Computed values

Q: What does SevenNet-l3i5+D3(BJ) (machine-learned potential) give for Bi4As2O3 (P-3m1) (remark: without LO-TO splitting)?
A: The highest Γ-point phonon frequency is 334 cm^-1.

Task: estimate the DFT (r2SCAN) result for Cu2RhCo4Ni (P4/mmm).
Answer: lowest zone-centre optic mode frequency (negative when imaginary) 116.3 cm^-1

Q: What does hybrid DFT (HSE06) give for BaAg2SiSe2Te2 (Fmm2) (+1% uniaxial strain along [001])?
A: The V/N is 29.5 Å³/atom.

Task: estimate the bond-order (force field) result for ZnTe (zinc telluride) (P6_3mc) (started as P63mc (form 2)).
Answer: V/N 27.4 Å³/atom
Experimentally, ZnTe (F-43m) has a volume of 28.08 Å³/atom (diffraction).

Q: What does HISS give for NiWSe4 (P2/c)?
A: The V/N is 18.6 Å³/atom.

Task: estimate the AM05 result for KNaNb2Se6 (Pmm2).
Answer: theoretical VBM–CBM gap 0.00 eV

Q: What does DFT (r2SCAN) give for LiMgPdSn (F-43m)?
A: The theoretical VBM–CBM gap is 0.00 eV.

Task: estimate the DFT (r2SCAN) result for V4Mn3Ru (Pmmm).
Answer: near-Fermi-level density of states (DOS, window half-width ≈ 0.2 eV) 0.530 states/eV per atom

Q: What does HSE06+D3 give for SeO3 (Cmcm) (remark: doubtful)?
A: The hole effective mass m_h* harmonically averaged over directions is 4.489 m0.

Q: What does HSE03+SOC give for In8AlGaP6Sb4 (C2) (+4.5% shear strain between [100] and [010])?
A: The theoretical VBM–CBM gap is 0.33 eV.

Q: What does PET-OMat-S (machine-learned potential) give for Nb4W (I4/m)?
A: The V/N is 17.8 Å³/atom.

Task: estimate the DFT (r2SCAN) result for V4W (R-3m) (at 3 GPa).
Answer: cell length a 4.259 Å, c lattice constant 13.02 Å, calculated density 9.437 g/cm3, average nearest-neighbour interatomic distance 2.578 Å, shortest center-to-vertex distance in the V coordination polyhedron 2.574 Å and longest center-to-vertex distance in the V coordination polyhedron 3.028 Å